First-principles data

We ran HSE06 on the scandium selenide Sc₂Se₃ (Fddd) and found that its volume is 24 Å3/atom. When NaSr₅Ge₅N₂ (Pmmn) is calculated with r2SCAN, the formation energy per atom is -0.7 eV/atom. When the rubidium sulfide Rb₂S₅ (P2₁2₁2₁) is calculated with r²SCAN+rVV10, the volume is 28 Å3/atom. When Rb2S5 (P212121) is measured, the volume is 28.90 Å³/atom (diffraction). We ran PBEsol on the (100) face of calcium magnesium silicide CaMgSi (Pnma) and found that its workfunction is 2.1 eV. When Ba2Ag3In (Cm) is calculated with r2SCAN, the calculated E_gap is 0.0 eV. We ran HSE06 with spin-orbit coupling where it matters, at 300 K on the silver zinc indium telluride AgZnInTe₃ (Cm) and found that its HSE06 hole DOS mass is 0.40 mₑ. When intermetallic Ru₅Rh (Cm) is calculated with r2SCAN, the B0 is 330 GPa. When the thallium uranium fluoride TlUF₆ (Fm3̄m) is calculated with r²SCAN+rVV10 (remark: the magnetic order is undecided), the maximum local magnetic moment is 0.88 μ_B, the magnetic polarization J is 0.05 T and the energy of the lowest non-ferromagnetic order relative to the ferromagnetic state is 0.0 meV per magnetic atom. We ran B3LYP on the calcium zinc beryllium selenide CaZn₁₆Be₁₅Se₃₂ (I4̄) and found that its calculated band-gap energy (incl. SOC) is 3.44 eV, its ρ is 4.60 g/cm3 and its decomposition energy (negative if stable) is 43 meV atom⁻¹. When the bismuth indium oxide BiInO₄ (Cmmm) is calculated with HSE06, the volume is 13 Å3/atom. When CdVO₃Cl (Pnma) is calculated with r²SCAN+rVV10, the minimum energy spacing between the highest and second-highest valence bands near the band edge is 0.00 eV, the smallest principal effective mass of holes is 4.58 mₑ, the largest principal effective mass of holes is 8.57 mₑ, the depth of the highest opposite-spin valence state below the valence band maximum is 0.00 eV and the energy separation to the next band at the valence band maximum is 0.11 eV. When CaTaO2N (Pna21) is calculated with HSE06, the calculated direct band gap is 3.11 eV. Measurements on CaTaO2N (perovskite, Pnma) find an optical gap of 2.4 eV (powder, 298 K, diffuse reflectance onset). When interstitial H in Nb4NiSi (P4/mcc) is calculated with r2SCAN, the H–host binding energy for a single guest atom is 0.41 eV, the ΔV on adding one H atom is 2.8 Å3 and the net spin moment change of the simulation cell after inserting one hydrogen atom is 0.00 μ_B. When the (0001) face of Bi₂GeTe₄ (R3̄m) (slab: large) is calculated with the study of adsorption in HSE06+D4 (starting from r²SCAN+rVV10's structures), the HSE06-D4 Ead of H is 1.26 eV. When La11LuIn20O48 (F222) is calculated with HSE06, the calculated direct band gap is 3.64 eV, the calculated band-gap energy (incl. SOC) is 3.64 eV, the ρ is 6.71 g/cm3 and the decomposition energy (negative if stable) is 38 meV atom⁻¹. When the praseodymium molybdenum oxide Pr₂Mo₃O₁₂ (C2/c) is calculated with r2SCAN, the formation energy per atom is -2.7 eV/atom.